Simulation summary

Formula  Symmetry  Case  Theory  Remark  Result  observed
CoSn2  I4/mcm  Ru substituting for Co, 1 in 8  HSE06  -  substitutional energy -1.3 eV  -
In2AsSb  P-4m2  -  r2SCAN  -  maximum zone-centre phonon frequency ω_max of the modelled cell 200.3 1/cm  -
TiRh  Cmcm  -  HSE06  -  calculated band gap E_g 0.0 eV  TiRh (phase not stated): band gap 0 eV (a metal, no gap)
InCu4Pd7  No. 2  V_Pd^{×} (site 3 of 4), 24-atom simulation cell, with respect to the elemental phases  r2SCAN  -  defect formation energy 1.2 eV  -
TaN  No. 194  -  HSE06  -  calculated band gap E_g 0.0 eV  TaN (ε, hexagonal B35): band gap 0 eV (a metal, no gap)
Fe2MgP2O8  No. 1  -  r2SCANh  -  maximum local spin moment 3.729 μ_B  -
ordered Ge0.75Si0.25  No. 59  V_Ge^{×} (next to 3 Ge and 1 Si), supercell of 32 atoms  HSE06  -  calculated energy of the lowest unoccupied state relative to the highest occupied state 0.000 eV  -
PtCoF6  No. 163  Cr_Co, 25% Cr-doped  LDA  -  total spin magnetic moment of the cell 11 μ_B; maximum local spin moment 2.576 μ_B  -
rock-salt BiGd (001)  -  15.7 Å thick film  r2SCAN  doubtful  near-Fermi-level density of states (DOS, window half-width ≈ 0.2 eV) 0.098 states/eV per atom; spin polarisation near the Fermi level 48.98 %  -
Pt3Cs2Te4 (110)  No. 69  9.0 Å thick film  HSE06  -  vacuum work function 4.3 eV  -
WMnO4  No. 63  V_W^{×}, 36-atom simulation cell, with respect to the elemental phases  HSE06  not the ground state; doubtful  defect formation energy 10.7 eV  -
Ba2AuSn3  Fmmm  -  LDA  -  near-Fermi-level density of states (DOS, window half-width ≈ 0.4 eV) 0.419 states/eV per atom  -
ZrSn4S2Se8  Cm  -  r2SCAN+D3(BJ)  -  conduction-band effective mass 0.62 m_0  -
Co2Pt  Pnma  -  HSE06  doubtful: the cells may be in different spin or electronic states, so their differences needn't come from the stated change  spin polarisation near the Fermi level -19.40 %; maximum local spin moment 2.235 μ_B  -
SnNiSb (0001)  No. 166  7.0 Å thick film  r2SCAN  -  near-Fermi-level density of states (DOS, window half-width ≈ 0.2 eV) 0.636 states/eV per atom  -
MnMoV2 (110)  No. 216  6.2 Å thick film  HSE06  -  vacuum work function 4.8 eV  -
Sc6O  No. 162  V_O^{×}, 28-atom simulation cell, Sc-rich chemical potentials  HSE06  doubtful: it includes the strain energy of another functional's geometry  defect formation energy -0.1 eV  -
Mg6La2Ge3  P-62m  -  PBEsol  -  near-Fermi-level density of states (DOS, window half-width ≈ 0.4 eV) 0.235 states/eV per atom; G_Hill 39.98 GPa; polycrystalline Young's modulus (Hill) 96.71 GPa; stiffness matrix element C11 103.5 GPa; stiffness matrix element C12 27.32 GPa; stiffness matrix element C13 32.35 GPa  -
SnPt2Se6  P-31m  -  r2SCAN  doubtful: it includes the strain energy of another functional's geometry  enthalpy of formation -0.5 eV/atom  -
ordered Al0.25Sc0.5In0.25N  No. 10  -  r2SCAN  -  V/N 11 A^3/atom  -
IrRh2In4  -  (10-11) film, about 8 Å thick (on the ordered crystal's own axes)  MS-B86bl  -  vacuum work function 4.0 eV  -
Sr3B2O6  No. 167  Ge_B, substituted fraction x = 1/8  PBEsol  -  substitutional energy 4.1 eV  -
orpiment (As2S3)  -  Te_S (site 1 of 3), substituted fraction x = 1/24  r2SCAN+D3(BJ)  -  a 4.318 angstrom; b 9.652 angstrom; c-axis length 12.27 angstrom; ⟨d⟩ from the doped site to its 2 NNs 2.630 angstrom; volume change per atom 1.658 %  -
NiAs-type AlAs  No. 194  Te_As, substituted fraction x = 1/18  HSE03  doubtful  near-Fermi-level density of states (DOS, window half-width ≈ 0.4 eV) 0.107 states/eV per atom  -
SnAuYCa  No. 216  Zr_Ca, 25% Zr-doped  HSE03  -  near-Fermi-level density of states (DOS, window half-width ≈ 0.4 eV) 0.501 states/eV per atom  -
La4H11F  Cm  -  PET-MAD-S 1.6 (machine-learned potential)  -  enthalpy of formation -1.0 eV/atom  -
FeCoAl2  P4/mmm  -  r2SCAN  doubtful  near-Fermi-level density of states (DOS, window half-width ≈ 0.4 eV) 0.499 states/eV per atom; spin polarisation near the Fermi level -50.54 %; maximum local spin moment 1.758 μ_B  -
K3Cu3P2  R-3m  -  r2SCAN  -  a 5.673 angstrom; c-axis length 19.93 angstrom  a = 5.72, c = 19.93 Å (diffraction)
K2NiCl5  I4mm  -  SevenNet-l3i5+D3(BJ) (machine-learned potential)  -  bulk modulus B_0 17 GPa  -
SnZnKCs (010)  No. 40  12.3 Å thick film  r2SCAN+SOC  doubtful: it includes the strain energy of another functional's geometry  surface formation energy 0.4 J/m2  -
Pd5Pt2 (001)  No. 12  6.1 Å thick film  PBEsol  -  near-Fermi-level density of states (DOS, window half-width ≈ 0.2 eV) 1.803 states/eV per atom  -
MnUBa2S5O  No. 107  -  HSE06  doubtful: it includes the strain energy of another functional's geometry  enthalpy of formation -2.0 eV/atom  -